Calculated properties

According to r²SCAN, Al2AsP (P-4m2) has an atomic volume of 21.7 Å^3/atom.
According to DFT-LDA, Al4P2AsSb (P-42m) (-3.6% [110] uniaxial strain) has an atomic volume of 22.1 Å^3/atom.
At the PET-OMat-S (machine-learned potential) level, Li3Bi (P63/mmc) (+2.4% uniaxial strain along [11-20]) shows an atomic volume of 21.6 Å^3/atom.
At the DFT-LDA level, TaSnSe4 (P2/m) shows an atomic volume of 23.9 Å^3/atom.
When Mg (P63/mmc) is measured, the volume is 23.24 Å³/atom (diffraction). At the DFT-LDA level, Mg (magnesium) (Fm-3m) shows an atomic volume of 21.7 Å^3/atom.
At the SevenNet-0+D3(BJ) (machine-learned potential) level, Ga4Sb3Bi (P-4m2) shows an atomic volume of 29.5 Å^3/atom.
Measurements on Se (P3121) find a volume of 26.10 Å³/atom (diffraction). According to PBE+D3(BJ), Se (selenium) (P3121) has an atomic volume of 24.4 Å^3/atom.
At the GGA-PBEsol level, Al3GaS6 (R3) (+1.5% [0001] uniaxial strain) shows an atomic volume of 17.5 Å^3/atom.
According to SevenNet-l3i5 (machine-learned potential), orthorhombic ZnSiN2 (Pna21) (-0.5% biaxial strain in the (001) plane) has an atomic volume of 10.5 Å^3/atom.
At the PET-OMat-S (machine-learned potential) level, WAl (Cmcm) shows an atomic volume of 15.4 Å^3/atom.
According to PET-OMat-S (machine-learned potential), Rb2AgInBr6 (Fm-3m) has an atomic volume of 34.4 Å^3/atom.
As measured, OsP2 (Pnnm) has a volume of 14.64 Å³/atom (diffraction). According to GGA-PBEsol, marcasite-type osmium diphosphide has an atomic volume of 14.6 Å^3/atom.
According to LAK, HfWN2 (P-6m2) (at 7.5 GPa) has an atomic volume of 10.8 Å^3/atom.
According to rigid-ion Morse (force field), TiSiO4 (titanium orthosilicate) (F-43m) has an atomic volume of 20.0 Å^3/atom.
According to MACE-MPA-0 (machine-learned potential), MnSnNBi (P3m1) (remark: not the ground state; doubtful: it relaxed to a cell whose proportions differ from the given one's by over 8%) has an atomic volume of 21.7 Å^3/atom.
According to GGA-PBE, OsFe2Si2P10 (P-1) has an atomic volume of 15.1 Å^3/atom.
In experiments on unstrained PbTiO3 (P4mm), the volume is 12.62 Å³/atom (298 K, diffraction). At the GGA-PBE level, tetragonal PbTiO3 (P4mm) (-3.6% biaxial strain in the (110) plane) shows an atomic volume of 13.2 Å^3/atom.
According to r²SCAN, NaBiSe2 (R-3m) has an atomic volume of 26.9 Å^3/atom.
According to SevenNet-0 (machine-learned potential), SnGeSeS3 (P1) (-0.5% uniaxial strain along [001]) has an atomic volume of 28.7 Å^3/atom.
According to PET-OMat-S (machine-learned potential), Ga3Al2InSb6 (Cm) (-1.6% uniaxial strain along [100]) has an atomic volume of 24.7 Å^3/atom.
In the lab, NaNO3 (R-3c) shows a volume of 12.28 Å³/atom (diffraction). At the PET-OMAD-S (machine-learned potential) level, nitratine (sodium nitrate) (R-3c) shows an atomic volume of 12.5 Å^3/atom.
At the PET-OMat-S (machine-learned potential) level, Li2PbGeS4 (P-421m) shows an atomic volume of 22.7 Å^3/atom.
In the lab, BiNbO4 (P-1) shows a volume of 13.55 Å³/atom (diffraction). At the GGA-PBEsol level, triclinic bismuth niobate shows an atomic volume of 13.5 Å^3/atom.
Experiment gives IrSi (Pnma) a volume of 13.99 Å³/atom (diffraction). At the GGA-PBEsol level, IrSi (iridium monosilicide) (Pm-3m) shows an atomic volume of 13.2 Å^3/atom.
At the PET-OMat-S+D3(BJ) (machine-learned potential) level, LiMg6InO8 (P4/mmm) shows an atomic volume of 9.8 Å^3/atom.
When NaWO3 (Pm-3m) is measured, the volume is 11.50 Å³/atom (diffraction). According to SevenNet-l3i5 (machine-learned potential), NaWO3 (Pm-3m) has an atomic volume of 12.5 Å^3/atom.
At the GGA-PBE level, Ge4Si5C5 (Cm) (-1.2% uniaxial strain along [100]) shows an atomic volume of 13.8 Å^3/atom.
According to PBE+D3(BJ), Ba3Ge2 (P43212) has an atomic volume of 34.8 Å^3/atom.
Experiment gives unstrained InGaO3 (P63/mmc) a volume of 11.42 Å³/atom (diffraction). According to MACE-MPA-0 (machine-learned potential), InGaO3 (Cm) (-1.5% biaxial strain in the (100) plane) has an atomic volume of 12.4 Å^3/atom.
According to vdW-DF-C09, GaAl2B3N6 (Cm) (+1.5% [010] uniaxial strain) has an atomic volume of 9.1 Å^3/atom.
As measured, Co (P63/mmc) at ambient pressure has a volume of 11.08 Å³/atom (diffraction). According to MEAM (force field), hcp Co (P63/mmc) (at 10 GPa) has an atomic volume of 10.6 Å^3/atom.
According to MACE-MPA-0 (machine-learned potential), Zr2TiNbN4 (Pmmm) has an atomic volume of 11.4 Å^3/atom.